First-principles data

compound	space group	measured	functional	result
hexagonal perovskite Ba5Ta4O15	-	a = 5.789, c = 11.82 Å (298 K, diffraction)	BEEF-vdW	lattice constant a 5.860 angstrom; unit-cell edge length c 11.991 angstrom
cubic TmPt2	Fd-3m	a = 7.556 Å (diffraction)	vdW-DF2	lattice constant a 7.866 angstrom
olivine-type LiNiPO4	-	a = 10.032, b = 5.854, c = 4.677 Å (diffraction, on the paper's own axes)	PBE+U	lattice constant a 10.207 angstrom; cell length b 5.945 angstrom; unit-cell edge length c 4.740 angstrom
Pb2(VO)3(SeO3)5	Pnma	a = 17.013, b = 10.71, c = 9.059 Å (293 K, diffraction, on the paper's own axes)	PBE	lattice constant a 17.542 angstrom; cell length b 10.912 angstrom; unit-cell edge length c 9.207 angstrom
gamma'-MoC	-	a = 2.932, c = 10.97 Å (γ', TiP type, probably stabilised by oxygen or other impurities)	RPBE	lattice constant a 3.025 angstrom; unit-cell edge length c 10.731 angstrom
bytízite (Cu3SbSe3)	-	a = 7.981, b = 10.604, c = 6.834 Å (powder, X-ray diffraction, on the paper's own axes)	PBE0	lattice constant a 8.050 angstrom; cell length b 10.622 angstrom; unit-cell edge length c 6.937 angstrom
MoI2	Cmce	a = 15.803, b = 12.562, c = 12.562 Å (diffraction, on the paper's own axes)	rVV10	lattice constant a 15.761 angstrom; cell length b 12.732 angstrom; unit-cell edge length c 12.734 angstrom
Ta2AlC MAX phase	P63/mmc	a = 3.08 Å (powder, X-ray diffraction)	MS2	lattice constant a 3.067 angstrom; unit-cell edge length c 13.853 angstrom
monoclinic CuNb3O8	P21/c	a = 7.536 Å (powder X-ray diffraction, on the paper's own axes)	MS2	lattice constant a 7.519 angstrom; cell length b 5.041 angstrom; unit-cell edge length c 15.292 angstrom; angle between the a and c axes 107.38 °
T1-Mo5Si3	-	a = 9.62 Å (tI32)	optB86b-vdW	lattice constant a 9.658 angstrom; unit-cell edge length c 4.899 angstrom
antifluorite Be2C	-	a = 4.34 Å (CaF2 type)	HSE06	lattice constant a 4.306 angstrom
cubic EuB6	Pm-3m	a = 4.187 Å (CaB6 type, single crystal, X-ray diffraction)	vdW-DF3-opt2	lattice constant a 4.135 angstrom
phenakite-type Li2BeF4	-	a = 13.19, c = 8.87 Å (H1_3 type)	B3LYP	lattice constant a 13.350 angstrom; unit-cell edge length c 8.912 angstrom
cubic CaTiO3	-	a = 3.897 Å (cubic perovskite)	PBE0	lattice constant a 3.842 angstrom
triclinic Pb2V2O5(SeO3)2	P-1	-	rev-vdW-DF2	lattice constant a 6.851 angstrom; cell length b 7.193 angstrom; unit-cell edge length c 9.867 angstrom; unit cell angle ∠(b, c) 96.75 °; angle between the a and c axes 93.02 °; angle between the a and b axes 95.37 °
rock-salt NaH	-	a = 4.879 Å (fcc)	MS2	lattice constant a 4.770 angstrom